Al5GaSb2As4 (P3m1); r²SCAN+D3(BJ); calculated VBM–CBM gap: 0.56 eV
MgZn4SeTe4 (Imm2); DFT-PBEsol; calculated VBM–CBM gap: 1.25 eV
LaSb2 (Cmce); PBE+D3(BJ); calculated VBM–CBM gap: 0.00 eV; vs observed: band gap = 0 eV (a metal, no gap)
In4P3As (Amm2); PBE+D3; calculated VBM–CBM gap: 0.39 eV
K (Im-3m), (110) surface, 7.5 Å film; WC; calculated VBM–CBM gap: 0.00 eV; vs observed: bulk K (Im-3m): band gap = 0 eV (a metal, no gap)
Pb$_{2}$ZrTiO$_{6}$ (I4/m); DFT-PBE; calculated VBM–CBM gap: 2.15 eV
Ba$_{2}$SrSi$_{6}$N$_{2}$O$_{12}$ (P3); WC; calculated VBM–CBM gap: 4.77 eV
GaAl$_{2}$InO$_{6}$ (Cm); GW (G0W0@PBE); calculated VBM–CBM gap: 3.99 eV